crystal; symmetry; system; experiment; method; remark; result
Cu2 O3 Sr1; Cmmm; at 5 GPa; -; r²SCAN; -; "density of states N(E) averaged over approximately EF ± 0.4 eV 0.293 states/eV per atom; highest phonon frequency at q = 0 for the cell used in the calculation 635.4 cm^-1"
Ba2ScRuO6; Fm-3m; -; ordered moment 2.04 μB (for Ru, 3 K, neutron powder diffraction); r²SCAN; "not the ground state; doubtful: differences from other cells or methods may come from unequal k-meshes, smearings or other settings"; maximum spin magnetic moment on a single atom 1.563 μB
TaZr2C3; P4/nmm; -; -; HSE06; doubtful: it includes the strain energy of another functional's geometry; formation energy from the elements -0.93 eV per atom
Ba2 Pb1 S1 Se3 Sn1; Pm; -; -; optB86b-vdW; -; CBM effective mass 0.25 m_e
XeBr2 (xenon dibromide); I4/mmm; -; -; MGGAC; doubtful; CBM effective mass 1.09 m_e
D019 Fe3Sn; P63/mmc; +1.2% biaxial strain in the (0001) plane; Fe3Sn (P63/mmc): net moment 1.7 μB/atom (at 2 K, by SQUID magnetometry, on a single crystal); r²SCAN; -; net magnetization 2.01 Bohr magnetons per atom
Mo1 Ni1; P4/nmm; -; -; AM05; -; minimum optical phonon frequency ω_min at the Γ point (imaginary modes negative) 37.85 cm^-1
Ga2Te5 (digallium pentatelluride); Cmc21; -; Ga2Te5 (I4/m): smallest direct gap 1.36 eV (film, optical absorption corrected for scattering); BEEF-vdW; -; calculated bandgap energy 0.79 eV
Al1 Pt5; P4/mmm; -; -; PBEsol; -; "ρ0 × λ (∥ c) 11.17 10⁻¹⁶ Ω m²; polycrystalline Poisson's ratio ν (Hill average) 0.374; polycrystalline longitudinal sound velocity 4.330 km s⁻¹; polycrystalline transverse sound velocity 1.944 km s⁻¹; θD from elastic constants 266.4 K"
Ga1 Rh2 Zn1; Fm-3m; -; -; MACE-MPA-0 (machine-learned potential); without LO-TO splitting; highest phonon wavenumber at q = 0 (without LO–TO splitting) 189 cm^-1
Al2 Y1 Zn2; Fmmm; -; -; r²SCAN; -; "density of states N(E) averaged over approximately EF ± 0.4 eV 0.258 states/eV per atom; highest phonon frequency at q = 0 for the cell used in the calculation 326.0 cm^-1"
alpha-bismuth telluride; -; -; -; LDA; -; minimum optical phonon frequency ω_min at the Γ point (imaginary modes negative) 42.72 cm^-1